* hexagonal URhAl (P-62m, No. 189), nickel at the rhodium position (Ni_Rh) (next to 6 Al and 3 U), site fraction 1/9: HISS density of states within about 0.4 eV of the Fermi level 0.422 states/eV per atom, spin polarisation near the Fermi level 0.51 %, net spin moment of the cell 20.26 μB, largest spin moment on one atom 1.984 μB
* CrRh2 (P63/mmc), (0001) surface, 19.1 Å film: PBEsol+DMFT calculated band gap 0.00 eV
* tetragonal Ta4NbW5 (P4/mmm, No. 123): r2SCAN lattice constant a 3.226 Å, lattice constant c 16.13 Å, density 17.18 g/cm³, mean distance to the nearest neighbour 2.793 Å, shortest distance between two atoms 2.792 Å
* Ba3CaMg (Cmcm), (001) surface, 12.5 Å film: r2SCAN density of states within about 0.2 eV of the Fermi level 1.507 states/eV per atom
* monoclinic InGa5P4As2 (Cm, No. 8), neutral gallium vacancy (V_Ga) (site 3 of 5), supercell of 36 atoms: PBEsol (remark: doubtful) net spin moment of the cell 0.185 μB, largest spin moment on one atom 0.028 μB
* monoclinic Ag2HgSnSe2Te2 (C2, No. 5): HISS calculated widest gap near the Fermi level 0.765 eV, calculated gap between filled and empty levels 0.765 eV
* TiMo (Pmmn), (100) surface, 11.1 Å film: HISS density of states within about 0.2 eV of the Fermi level 0.778 states/eV per atom
* orthorhombic CoAsS(010) (Pca21, No. 29), thickness t = 16.5 Å: PBEsol+U calculated smallest direct gap 0.379 eV
* orthorhombic Mg3Zn9Al2(010) (Immm, No. 71), thickness t = 9.5 Å: r2SCAN (remark: doubtful) density of states within about 0.2 eV of the Fermi level 0.310 states/eV per atom
* cubic RuPdGa2 (Fm-3m, No. 225): PBEsol density of states within about 0.4 eV of the Fermi level 0.442 states/eV per atom
* tetragonal La3GaO(110) (P4/mmm, No. 123), thickness t = 8.0 Å: rMS-RPBEl work function 2.51 eV
* monoclinic Zr8N2O3(110) (C2/m, No. 12), thickness t = 16.4 Å: HSE06 density of states within about 0.2 eV of the Fermi level 0.372 states/eV per atom
* Ba5CrN5 (C2/m): r2SCAN+rVV10+SOC calculated widest gap near the Fermi level 0.443 eV, calculated gap between filled and empty levels 0.218 eV
* orthorhombic Mg2BiAsO6 (Cmcm, No. 63), sulfur at the oxygen position (S_O) (4-fold site), site fraction 1/24: optB88-vdW calculated widest gap near the Fermi level 2.751 eV, calculated gap between filled and empty levels 2.751 eV
* ZrPdSb (Pnma), (001) surface, 11.9 Å film: mBEEF density of states within about 0.2 eV of the Fermi level 0.604 states/eV per atom
* tetragonal YZr2Ni9 (P4/mmm, No. 123): r2SCAN (remark: doubtful) density of states within about 0.4 eV of the Fermi level 0.501 states/eV per atom
* FePt5 (P4/mmm), (110) surface, 7.7 Å film: PBEsol surface energy 2.28 J/m2
* cubic V7Rh (Im-3m, No. 229), iridium at the rhodium position (Ir_Rh), site fraction 1/4: r2SCAN+rVV10+SOC density of states within about 0.4 eV of the Fermi level 1.172 states/eV per atom
* hexagonal BaTiO3 (P63/mmc, No. 194), antimony at the titanium position (Sb_Ti) (site 1 of 2), site fraction 1/6: PBEsol (remark: doubtful) net spin moment of the cell 0.199 μB, largest spin moment on one atom 0.077 μB
* orthorhombic LaO2 (Immm, No. 71), gadolinium at the lanthanum position (Gd_La), site fraction 1/10: PBEsol+SOC net spin moment of the cell 6.954 μB, largest spin moment on one atom 6.731 μB, largest orbital moment on one atom, in size 0.020 μB
* Cs2NiH4 (I4/mmm), (100) surface, 12.2 Å film: HSE06 distance between the film's outermost nuclei 11.14 Å, shortest distance between two atoms 1.518 Å
* tetragonal Ba2SrGa (P4/mmm, No. 123), potassium at the barium position (K_Ba), site fraction 1/16: vdW-DF density of states within about 0.4 eV of the Fermi level 1.047 states/eV per atom
* Bi2OS2 (P4/nmm), Te substituting for S (4-fold site), 12.5% Te: mBEEF (remark: doubtful) calculated widest gap near the Fermi level 0.779 eV, calculated gap between filled and empty levels 0.779 eV [measured: Bi2OS2 (P4/nmm): optical gap 0.99 eV (from a Tauc plot that assumes a direct transition, at an unstated temperature, by diffuse reflectance, on a powder)]
* rhombohedral CaPd2NiGa4(10-10) (R-3m, No. 166), thickness t = 6.0 Å: PBEsol density of states within about 0.2 eV of the Fermi level 0.522 states/eV per atom